At the r²SCAN+D4 level, K$_2$Te$_5$ (potassium telluride) (C2/m) shows a theoretical largest gap near E$_F$ of 0.470 eV and a theoretical occupied-unoccupied gap of 0.470 eV. At the TM level, stannite Cu$_2$CdSnS$_4$ shows a theoretical largest gap near E$_F$ of 0.227 eV and a theoretical occupied-unoccupied gap of 0.116 eV. In the lab, it shows a band gap of 1.41 eV. At the DD-r²SCANH level, a lithium-on-gallium substitution (LiGa) in β-GaN (substituted fraction x = 1/16) shows a theoretical largest gap near E$_F$ of 2.929 eV and a theoretical occupied-unoccupied gap of 0.000 eV. In the lab, undoped GaN (zincblende, F-43m) shows a band gap of 3.3 eV (0 K). According to rev-vdW-DF2, a tin-on-silicon substitution (SnSi) in ilmenite-type ZnSiO$_3$ (R-3) (x_Sn = 25%) has a theoretical largest gap near E$_F$ of 3.111 eV and a theoretical occupied-unoccupied gap of 3.111 eV. According to SOGGA, Cu substituting for B in zinc-blende BP (F-43m) (3.7% Cu) has a theoretical largest gap near E$_F$ of 0.385 eV and a theoretical occupied-unoccupied gap of 0.000 eV. As measured, undoped BP (zinc blende, F-43m) has a band gap of 2.0 eV. At the HSE06 hybrid DFT level, a sulfur-on-tellurium substitution (STe) (site 1 of 6) in Sc$_2$Te$_3$ (scandium telluride) (P-1) (substituted fraction x = 1/24) shows a theoretical largest gap near E$_F$ of 0.796 eV and a theoretical occupied-unoccupied gap of 0.796 eV. At the HSE06 hybrid DFT level, a neutral scandium antisite on the strontium site (ScSr) in BaSr$_2$Sc$_2$O$_6$ (barium strontium scandium oxide) (I4/mmm) (33-site supercell) (remark: doubtful: the run may have ended in a false, metastable or unconverged electronic or spin state) shows a theoretical largest gap near E$_F$ of 2.728 eV and a theoretical occupied-unoccupied gap of 0.000 eV. At the DD-RSH-CAM level, a neutral arsenic antisite on the gallium site (AsGa) (site 2 of 3) in Ga$_3$P$_2$As (Cc) (36-site supercell) (remark: doubtful) shows a theoretical largest gap near E$_F$ of 0.838 eV. According to HSE06 hybrid DFT, In$_7$AlP$_2$As$_6$ (Pmm2) has a theoretical largest gap near E$_F$ of 0.816 eV and a theoretical occupied-unoccupied gap of 0.816 eV. According to DD-r²SCANH, ZrGeO$_4$ (C2/c) has a theoretical largest gap near E$_F$ of 6.481 eV and a theoretical occupied-unoccupied gap of 6.481 eV. At the DFT-LDA level, GeSi$_2$C$_3$ (Cm) shows a theoretical largest gap near E$_F$ of 0.469 eV and a theoretical occupied-unoccupied gap of 0.469 eV. According to r²SCAN+D3(BJ)-ATM, a scandium-on-hafnium substitution (ScHf) in HfGeO$_4$ (P4/nbm) (substituted fraction x = 1/8) has a theoretical largest gap near E$_F$ of 4.554 eV and a theoretical occupied-unoccupied gap of 0.000 eV. According to DFT-LDA, a copper-on-silicon substitution (CuSi) in chalcopyrite MgSiAs$_2$ (I-42d) (substituted fraction x = 1/10) has a theoretical largest gap near E$_F$ of 0.908 eV and a theoretical occupied-unoccupied gap of 0.000 eV. Measurements on undoped MgSiAs2 (I-42d) find a band gap of 1.83 eV. At the RS-DDH level, In$_3$Al$_5$P$_6$As$_2$ (Pm) shows a theoretical largest gap near E$_F$ of 2.038 eV and a theoretical occupied-unoccupied gap of 2.038 eV. At the N12 level, wolframite-type InVO$_4$ shows a theoretical largest gap near E$_F$ of 1.620 eV and a theoretical occupied-unoccupied gap of 1.620 eV. At the HSE06 hybrid DFT level, ZrP2S6 (P42/m) shows a theoretical largest gap near E$_F$ of 2.532 eV and a theoretical occupied-unoccupied gap of 2.532 eV. At the r²SCAN0 level, LiTaO$_3$ (lithium tantalum oxide) (P-1) shows a theoretical largest gap near E$_F$ of 7.108 eV and a theoretical occupied-unoccupied gap of 7.108 eV. In experiments on LiTaO3 (R3c), the band gap is 4.7 eV. At the DFT (PBEsol) level, PbC$_2$N$_2$S$_2$ (C2/c) shows a theoretical largest gap near E$_F$ of 2.469 eV and a theoretical occupied-unoccupied gap of 2.469 eV. At the GW (G₀W₀@r²SCAN) level, Cd3ZnSSe3 (P3m1) shows a theoretical largest gap near E$_F$ of 1.593 eV and a theoretical occupied-unoccupied gap of 1.593 eV. According to DFT-LDA, a copper-on-zinc substitution (CuZn) (site 3 of 3) in MgZn$_3$Se$_3$Te (R3m) (substituted fraction x = 1/12) (remark: doubtful: the moment doesn't fit the electron count, so bands are partly filled on this k-mesh) has a theoretical largest gap near E$_F$ of 0.304 eV and a theoretical occupied-unoccupied gap of 0.000 eV. At the DFT (PBEsol) level, AuAsS4 (P-1) shows a theoretical largest gap near E$_F$ of 0.959 eV and a theoretical occupied-unoccupied gap of 0.959 eV. At the HSE06 hybrid DFT level, a neutral indium vacancy defect (VIn) in Ba$_2$LuInSe$_5$ (barium lutetium indium selenide) (P2$_1$) (36-site supercell) (remark: doubtful) shows a theoretical largest gap near E$_F$ of 1.211 eV. According to HSE06 hybrid DFT, a tin-on-germanium substitution (SnGe) (site 4 of 4) in Gd$_2$Ge$_2$O$_7$ (P1) (substituted fraction x = 1/8) has a theoretical largest gap near E$_F$ of 5.030 eV, a theoretical occupied-unoccupied gap of 5.030 eV, a net magnetic moment of the simulation cell (spin only) of 56 Bohr magnetons and a maximum local spin moment of 6.850 Bohr magnetons. According to HSE06 hybrid DFT, a neutral nitrogen self-interstitial (N$_\text{i}$) in Sr$_3$VN$_3$ (strontium vanadium nitride) (Cmcm) (28-site supercell) has a theoretical largest gap near E$_F$ of 1.211 eV, a theoretical occupied-unoccupied gap of 1.211 eV and a net magnetic moment of the simulation cell (spin only) of 1 Bohr magnetons. At the r²SCAN+D3(BJ)-ATM level, MgCdZn$_5$O$_7$ (magnesium cadmium zinc oxide) (R3m) shows a theoretical largest gap near E$_F$ of 0.854 eV and a theoretical occupied-unoccupied gap of 0.854 eV. At the LAK level, a neutral H interstitial in Pb7Se3Te4 (Cm) (42-atom cell) shows a theoretical largest gap near E$_F$ of 1.106 eV and a theoretical occupied-unoccupied gap of 0.000 eV. According to DFT (PBEsol), a barium-on-lanthanum substitution (BaLa) (site 2 of 2) in La$_2$W$_2$O$_9$ (lanthanum tungsten oxide) (P-1) (substituted fraction x = 1/4) has a theoretical largest gap near E$_F$ of 2.833 eV and a theoretical occupied-unoccupied gap of 0.179 eV. According to HSEsol, a neutral Zn-on-Cd antisite in a sheet of CdZn2Se3 (36-atom cell) has a theoretical largest gap near E$_F$ of 3.047 eV and a theoretical occupied-unoccupied gap of 3.047 eV. According to HLE17, LiLa$_2$CuO$_2$S$_2$ (P-4m2) has a theoretical largest gap near E$_F$ of 1.725 eV and a theoretical occupied-unoccupied gap of 1.725 eV. At the rev-vdW-DF2 level, a neutral O vacancy (site 1 of 2) in BaSrW2O8 (I-4m2) (36-atom cell) (remark: doubtful) shows a theoretical largest gap near E$_F$ of 2.370 eV. According to r2SCAN meta-GGA, a neutral phosphorus antisite on the antimony site (PSb) (next to 3 Al and 1 In) in In$_2$Al$_5$P$_4$Sb$_3$ (Cm) (70-site supercell) has a theoretical largest gap near E$_F$ of 0.810 eV and a theoretical occupied-unoccupied gap of 0.810 eV. According to SCAN+rVV10, a neutral gallium antisite on the indium site (GaIn) (site 3 of 5) in In$_5$Ga$_2$P$_5$As$_2$ (Cm) (42-site supercell) has a theoretical largest gap near E$_F$ of 0.357 eV and a theoretical occupied-unoccupied gap of 0.357 eV.